Calculated properties

r2SCAN meta-GGA predicts that LuHf2TaO8 (C2) has a magnetic moment per atom of 0.0 μ_B/atom. r2SCAN+rVV10 predicts that monoclinic Au2SiS4 (P2/m) has a formation energy per atom of -0.3 eV/atom. a Pourbaix diagram (r2SCAN+D4, with tabulated energies of ions and oxides) predicts that Chevrel-phase Mo3Te4 has a fraction of atoms, not counting oxygen and hydrogen, that pass into solution or the gas phase at pH 0 and a potential of 0 V of 43 % and a PBR based on oxygen-containing solid products (pH 0, 0 V) of 0.0. r2SCAN meta-GGA gives rhombohedral KCoAsO4 (R-3) (remark: the magnetic order is undecided) a magnetic moment per atom of 0.4 μ_B/atom. Measurements on it find a saturation moment per atom of 0.3143 μB (powder, in a saturating field, 2 K, SQUID magnetisation). HSE06 hybrid DFT gives cubic Tl2Sn2Te3 (I213) a calculated Eg^dir of 1.05 eV. r2SCAN meta-GGA predicts that stillwellite-type strontium borophosphate has a formation energy per atom of -2.9 eV/atom. r2SCAN meta-GGA gives hexagonal LuAlCO (P63mc) a mean atomic volume of 13 Å3/atom. r2SCAN+U predicts that triclinic KNa3FeO5 (P-1) has a maximum local magnetic moment of 2.61 Bohr magnetons, a μ0M of 0.00 T and an energetic preference for ferromagnetism over the lowest-lying alternative ordering of -23 meV per magnetic atom. r2SCAN+U predicts that monoclinic KMn2O4 (Pm) (remark: the magnetic order is undecided) has a magnetic moment per atom of 1.0 μ_B/atom. r2SCAN+rVV10 predicts that triclinic Na2SrBi2O5 (P1) has a calculated density of 6.69 g/cm^3 and a cohesive energy of 4.18 eV/atom. r2SCAN+rVV10 predicts that orthorhombic Li3TlMgTe3 (Pmm2) (spin polarization neglected) has a calculated Eg^dir of 2.30 eV. GGA-PBE gives tetragonal ScAsO4 (scandium arsenate) (I41/a) a modulus of rigidity (G) of 65.3 GPa and a tensile modulus of 172 GPa. r2SCAN meta-GGA predicts that monoclinic Ni10Rh3H5 (C2/m) has a formation energy per atom of 0.1 eV/atom. r2SCAN with independent particles and HSE06's gap predicts that Na4SrP2 (R-3m) (gap: HSE06, wavelength: 589, thickness: 500) has a polarization anisotropy of the absorption onset of 0.08 eV, an α(589 nm) of 5.39 per μm, a photovoltaic efficiency limit for an absorber thickness of 500 nm of 28.4 % and a high-frequency dielectric constant ε∞ in the independent-particle approximation of 6.73. r2SCAN+D4 gives monoclinic C2N2S2 (thiocyanogen) (C2) a calculated Eg^dir of 3.05 eV. r2SCAN+U, with Eu²⁺ and U = 5 eV gives tetragonal Eu(NH2)2 (I41/amd) a lowest empty 4f level in r2SCAN+U of 11.9 eV and a highest filled 4f level in r2SCAN+U of 1.5 eV.